Simulation summary

Compound & Symmetry & Method & Remark & Result & observed \\
\hline
CsPaS$_{3}$ & P6$_{3}$/mmc & DFT-HSE06 & - & calculated band gap E$_{g}$ 2.10 eV & - \\
SrFeScO$_{4}$ & P-1 & r2SCAN+U+rVV10 & - & total magnetic moment per atom 0.00 Bohr magnetons per atom & - \\
RbOH·2H$_{2}$O & I4mm & r2SCAN+rVV10 & - & bulk modulus 26 GPa; modulus of rigidity 10 GPa; Young modulus 26 GPa & - \\
CaMg$_{2}$F$_{6}$ & P-31m & DFT-HSE06 & - & calculated band gap E$_{g}$ 9.61 eV & - \\
Ca$_{2}$Au$_{3}$Zn$_{14}$ & R-3m & DFT-r2SCAN & - & D$_{calc}$ 8.36 g/cc; decomposition energy ΔE$_{d}$ (compound minus competing phases) 26 meV per atom; E$_{coh}$ 2.12 eV atom⁻¹; electronic density of states at the Fermi level N(E$_{F}$) 0.30 per eV per atom & - \\
Cs3NiO2(CO3) & P-1 & r2SCAN+U & the magnetic order is undecided & largest atomic magnetic moment 0.83 μ_B; μ$_{0M}$ 0.05 T; energy advantage of parallel spin alignment over the best alternative arrangement 0.0 meV per magnetic atom & - \\
LiTa$_{2}$C$_{3}$ & C2/m & DFT-r2SCAN & - & E$_{f}$ -0.13 eV atom⁻¹ & - \\
SrI$_{2}$ (strontium iodide) & Pnma & HSE06+D3 & - & volume per atom 40.3 Å3/atom & volume 42.38 Å³/atom (diffraction) \\
CaMnNi$_{4}$As$_{4}$ & I-4m2 & r2SCAN+rVV10 & - & volume per atom 16.6 Å3/atom & - \\
Fe3NdO9Sr2 & P-3c1 & r2SCAN+U & - & E$_{f}$ -2.43 eV atom⁻¹ & - \\
ThMnPO & P4/nmm & r2SCAN+rVV10 & - & volume per atom 16.1 Å3/atom & - \\
(SF3)(BF4) & R3m & PBE+D3 & - & volume per atom 15.3 Å3/atom & (SF3)(BF4) (Pnma): volume 13.77 Å³/atom (diffraction) \\
γ-selenium dioxide & Pmc2$_{1}$ & r2SCAN+rVV10 & - & volume per atom 13.9 Å3/atom & SeO2 (P42/mbc): volume 14.65 Å³/atom (173 K, diffraction) \\
Li$_{3}$AgO$_{2}$ & Iba2 & DFT-r2SCAN & - & total magnetic moment per atom 0.00 Bohr magnetons per atom & - \\
SbAsTe$_{2}$Se & R3m & DFT-HSE06 & - & calculated smallest direct band-gap energy E$_{g}$,dir 0.66 eV & - \\
Li$_{2}$ZrSe$_{2}$S & Immm & DFT-HSE06 & - & calculated band gap E$_{g}$ 1.28 eV & - \\